Computed values

compound & symmetry & system & method & remark & result & experimental value \\
\hline
Hf2TiC3 & I4/mmm, no. 139 & - & PBE & - & lowest optical phonon at the zone centre (negative if imaginary) 133.3 cm⁻¹ & - \\
ZrTi2S6 & - & sheet & optB86b-vdW & - & electron affinity 5.78 eV & - \\
WMo3Te8 & Pmm2, no. 25 & -1.6% equibiaxial strain in (010) & PBE & - & calculated band gap 0.69 eV & - \\
AuGaSeTe & P-6m2, no. 187 & at 1 GPa & PBE+D3(BJ) & - & density of states within about 0.2 eV of the Fermi level 0.398 states/eV per atom & - \\
FePtNi6 & P4/mmm, no. 123 & (001)-plane biaxial strain: -4.5%, cell clamped out of plane & EAM (force field) & - & energy relative to the unstrained cell 64.52 meV/atom; mean in-plane stress, positive in tension -22.74 GPa & - \\
ReCoCuPb & F-43m, no. 216 & - & PBE & - & density of states within about 0.2 eV of the Fermi level 0.694 states/eV per atom; mean Fermi velocity 2.888 10⁵ m/s; largest spin moment on one atom 1.392 μB & - \\
AgI & - & sheet & HSE06 & - & electron affinity 3.29 eV & - \\
PbTeO3 & P21/m & +2% uniaxial strain along [010] & HSE06@PBE & - & calculated band gap 3.40 eV & - \\
TaIrS4 & Pmn21, no. 31 & (001)-plane biaxial strain: +1.6%, cell clamped out of plane & PBE+D3(BJ) & - & mean distance to the nearest neighbour 2.396 Å; shortest distance from S to its first shell of neighbours 2.342 Å; longest distance from S to its first shell of neighbours 2.614 Å & - \\
B1 yttrium bismuthide & - & - & MACE-MPA-0 (machine-learned potential) & - & volume 32.0 Å³/atom & - \\
4H-SnS2 & P63mc & - & PBE & doubtful: it includes the strain energy of another functional's geometry & formation energy -0.35 eV/atom & SnS2 (P-3m1): formation enthalpy = -154 kJ/mol (298 K) \\
Sn3GeS2Se6 & P-3m1, no. 164 & -1.6% equibiaxial strain in (0001) & LDA & - & calculated band gap 0.00 eV & - \\
InAlN2 & P3m1 & - & LDA & - & density 5.579 g/cm³; mean distance to the nearest neighbour 1.959 Å; lattice constant a 3.291 Å; lattice constant c 10.78 Å; mean distance from the In site to its 4 nearest neighbours 2.095 Å & - \\
CsCdClI2 & Pmmm & -0.5% biaxial strain in the (010) plane & LDA & - & hole mass (harmonic mean over directions) 0.583 m_e & - \\
Au4MnO4 & I-42m, no. 121 & +1.5% strain applied along the [001] axis & MACE-MPA-0 (machine-learned potential) & - & energy relative to the unstrained cell 0.444 meV/atom; uniaxial stress, positive in tension 0.609 GPa & - \\
TaHfCN & R3m, no. 160 & - & WC & doubtful: it includes the strain energy of another functional's geometry & formation energy -1.24 eV/atom & - \\
Ti3SiO8 & C2/m & - & HSE06 & - & calculated smallest direct gap 2.946 eV & - \\
ScTaS2 & P-3m1, no. 164 & - & PBE & - & lattice constant a 3.313 Å; lattice constant c 6.859 Å; density 7.388 g/cm³; mean distance to the nearest neighbour 2.557 Å; shortest distance from Ta to its first shell of neighbours 2.546 Å; longest distance from Ta to its first shell of neighbours 2.546 Å & - \\
Ti6BSi2 & P-62m, no. 189 & -0.8% equibiaxial strain in (0001) & PBE & - & calculated band gap 0.00 eV & - \\
SnSi3C4 & Cm, no. 8 & - & r²SCAN & doubtful: it includes the strain energy of another functional's geometry & formation energy 0.03 eV/atom & - \\
Mg2Zn2S3Se & P3m1, no. 156 & - & r²SCAN & - & density 3.359 g/cm³; mean distance to the nearest neighbour 2.398 Å; lattice constant a 3.958 Å; lattice constant c 12.92 Å; mean distance from the Mg site to its 4 nearest neighbours 2.437 Å & - \\
Hg2STe & P4/mmm, no. 123 & with the lattice vectors of Eu2STe & PBE & - & lowest optical phonon at the zone centre (negative if imaginary) -91.08 cm⁻¹ & - \\
GeSc2Se2Te2 & I-4m2, no. 119 & - & PBEsol & - & density 5.358 g/cm³; mean distance to the nearest neighbour 2.768 Å; lattice constant a 5.591 Å; lattice constant c 11.42 Å; mean distance from the Sc site to its 6 nearest neighbours 2.789 Å & - \\
Ga3AlO6 & R3, no. 146 & - & optB88-vdW & - & calculated band gap 3.33 eV & Al0.5Ga1.5O3 (alloy, monoclinic beta, C2/m): band gap = 5.15 eV (film, XPS energy loss onset) \\
magnesium hafnate & R3m, no. 160 & - & GW (G0W0 from PBE) & - & calculated band gap 3.23 eV & - \\
Tl4O3 & - & sheet, under an in-plane biaxial strain of +1% & HSE06@PBE & - & calculated smallest direct gap 2.095 eV & - \\
CaGe & Cmcm, no. 63 & - & PET-OMat-S (machine-learned potential) & - & volume 25.1 Å³/atom & - \\
GeBiSbTe4 & R3m & +2% biaxial strain in the (0001) plane & PBEsol & - & volume 30.3 Å³/atom & - \\
Mn2PtNi5 & P4/mmm, no. 123 & - & PET-OMat-S (machine-learned potential) & - & volume 11.9 Å³/atom & - \\
nickel tantalate & P-1, no. 2 & +2% equibiaxial strain in (001) & PBEsol & - & largest spin moment on one atom 1.519 μB; energy relative to the unstrained cell 5.039 meV/atom; mean in-plane stress, positive in tension 3.177 GPa & unstrained NiTa2O6 (P42/mnm): ordered moment = 1.6 μB (for Ni, 1.5 K, neutron powder diffraction) \\
Ge2As2O5 & P-3m1, no. 164 & - & rev-vdW-DF2 & - & volume 13.2 Å³/atom & - \\
TaV2W3 & Cmmm, no. 65 & - & SevenNet-l3i5 (machine-learned potential) & - & volume 15.7 Å³/atom & - \\